Calculated properties

Q: What does r2SCAN give for a (110) slab of Cs2 F6 Pd1 (Fm3̄m) (12.6 Å film)?
A: The EA is 5.01 eV.

Q: What does PBE+D3(BJ) give for a free-standing 2D crystal of Hf1 S2 Se2 Sn1 (P2/m) (1 layer)?
A: The cleavage energy is 0.36 J m⁻².

Task: estimate the PBEsol result for In1 Mg6 Zn5 (Imm2) (remark: doubtful: it includes the strain energy of another functional's geometry).
Answer: ΔE_f -0.01 eV per atom

Q: What does rev-vdW-DF2 give for a free-standing 2D crystal of Fe1 P1 S3 (C2/m) (2 layers)?
A: The net spin moment is 0.72 μ_B/atom.

Q: What does PET-OMAD-S (machine-learned potential) give for Mg2Zn2STe3 (Cm)?
A: The frequency of the lowest Γ-point optical mode (negative values denote imaginary frequencies) is 39.20 cm^-1.

Task: estimate the LDA result for a (112̄0) slab of ordered Sc₀.₅Al₀.₅N (R3m) (9.7 Å film).
Answer: average distance from each atom to its closest neighbor 1.899 Å, separation of the film's two opposite outermost atomic planes 8.361 Å and closest atom–atom distance 1.805 Å

Q: What does PBEsol give for C substituting for N in Fe3N (P6322) (1 in 6)?
A: The a-axis lattice constant is 4.577 Å, the c-axis length is 4.263 Å, the doped-site bond distance d_avg, averaged over the 6 nearest neighbours is 1.891 Å and the ΔV_atom/V_atom is 0.004 %.

Task: estimate the PBEsol result for a (112̄0) slab of As1 Co1 Cu1 Sb1 (P3m1) (3.8 Å film).
Answer: surface energy 0.80 J m⁻²

Q: What does PBE give for a (110) slab of Al1 Nb1 Ru2 (P4/mmm) (8.8 Å film) (remark: doubtful)?
A: The electronic density of states near the Fermi level (within about 0.2 eV) is 0.571 states/eV per atom.

Task: estimate the optB86b-vdW result for a (110) slab of chalcopyrite AgInSe₂ (I4̄2d) (13.1 Å film) (remark: doubtful: it includes the strain energy of another functional's geometry).
Answer: surface energy 0.42 J m⁻²

Task: estimate the SevenNet-0 (machine-learned potential) result for Al (Fm-3m).
Answer: longitudinal acoustic velocity (polycrystalline average) 6.366 km/s, polycrystalline shear wave velocity 2.857 km/s and Debye temperature derived from elastic moduli 377.2 K
Experimentally, it has a longitudinal speed of sound of 6.42 km/s (polycrystal, 295 K), a transverse speed of sound of 3040 m/s, or 3.04 km/s (298 K, rolled) and a Debye temperature of 428 K (compiled low-temperature limit).

Q: What does PBE give for Co4 Fe1 (Immm)?
A: The volume is 11.2 Å^3/atom.

Q: What does SevenNet-l3i5 (machine-learned potential) give for the (0001) surface of corundum-type In2O3 (R-3c) (4.9 Å film)?
A: The surface energy is 1.04 J m⁻².

Task: estimate the PW91 result for half-Heusler ScPdSb.
Answer: calculated electronic band gap 0.28 eV
Experimentally, it has a band gap of 0.23 eV.

Task: estimate the LAK result for Ge-site Bi (site 2 of 2) in Ge3 O8 Zr1 (Immm) (1 in 6).
Answer: calculated electronic gap between occupied and empty levels 0.000 eV

Task: estimate the PBEsol result for a neutral N vacancy in wurtzite AlN (P6₃mc) (36-atom cell, N-rich).
Answer: defect formation enthalpy ΔH_f 6.08 eV